Q: What does hybrid DFT (HSE06) give for CaMn2P2 (P-3m1) ([0001] axis strained uniaxially by -1.5%) (remark: doubtful; without LO-TO splitting)?
A: The highest Γ-point phonon frequency is 279 cm^-1.

Task: estimate the MACE-MPA-0+D3(BJ) (machine-learned potential) result for K2NaTaO8 (I-42m) (remark: doubtful: it relaxed to a cell whose proportions differ from the given one's by over 8%; without LO-TO splitting).
Answer: highest Γ-point phonon frequency 863 cm^-1

Task: estimate the DFT (r2SCAN) result for ScCo3B2 (P6/mmm) ([11-20] axis strained uniaxially by +3%) (remark: without LO-TO splitting).
Answer: highest Γ-point phonon frequency 667 cm^-1

Q: What does DFT-PBEsol give for Zr2Ti2PbP (I4mm) (remark: without LO-TO splitting)?
A: The highest Γ-point phonon frequency is 340 cm^-1.

Task: estimate the hybrid DFT (HSE06) result for CrMo4 (R-3m) (remark: without LO-TO splitting).
Answer: highest Γ-point phonon frequency 279 cm^-1

Task: estimate the DFT (LDA) result for ScZrSi2As2 (P4mm) (remark: without LO-TO splitting).
Answer: highest Γ-point phonon frequency 304 cm^-1

Task: estimate the PET-OMat-S (machine-learned potential) result for Ti2NiAl3 (P3m1) (with the lattice vectors of Ti2AgAl3) (remark: without LO-TO splitting).
Answer: highest Γ-point phonon frequency 250 cm^-1

Q: What does PET-MAD-S 1.6 (machine-learned potential) give for Cd3Zn2Se4Te (Cm) (remark: without LO-TO splitting)?
A: The highest Γ-point phonon frequency is 211 cm^-1.

Q: What does DFT-PBEsol give for NbIrCo (P63/mmc) ([11-20] axis strained uniaxially by +3.6%) (remark: without LO-TO splitting)?
A: The highest Γ-point phonon frequency is 255 cm^-1.

Task: estimate the r2SCAN+D3(BJ) result for Se2I (C2/m) (remark: without LO-TO splitting).
Answer: highest Γ-point phonon frequency 246 cm^-1

Task: estimate the DFT-PBEsol result for MgSc2SiO6 (R-3) (remark: without LO-TO splitting).
Answer: highest Γ-point phonon frequency 740 cm^-1

Q: What does DFT (r2SCAN) give for MgInNO (Pmc21) (remark: without LO-TO splitting)?
A: The highest Γ-point phonon frequency is 598 cm^-1.

Q: What does DFT-PBEsol give for ZnPbF6 (R-3) (remark: without LO-TO splitting)?
A: The highest Γ-point phonon frequency is 492 cm^-1.

Task: estimate the vdW-DF2 result for TiS (P63/mmc) ([1-100] axis strained uniaxially by -2.4%) (remark: without LO-TO splitting).
Answer: highest Γ-point phonon frequency 305 cm^-1

Q: What does PBE0 give for ilmenite-type CaPbO3 (remark: without LO-TO splitting)?
A: The highest Γ-point phonon frequency is 574 cm^-1.

In the lab, unstrained MgLa2SnO6 (P21/c) shows a highest zone-centre phonon of 668.6 cm⁻¹ (powder, Raman).
Task: estimate the PET-OMAD-S+D3(BJ) (machine-learned potential) result for MgLa2SnO6 (R-3) ([0001] axis strained uniaxially by +1.6%) (remark: without LO-TO splitting).
Answer: highest Γ-point phonon frequency 639 cm^-1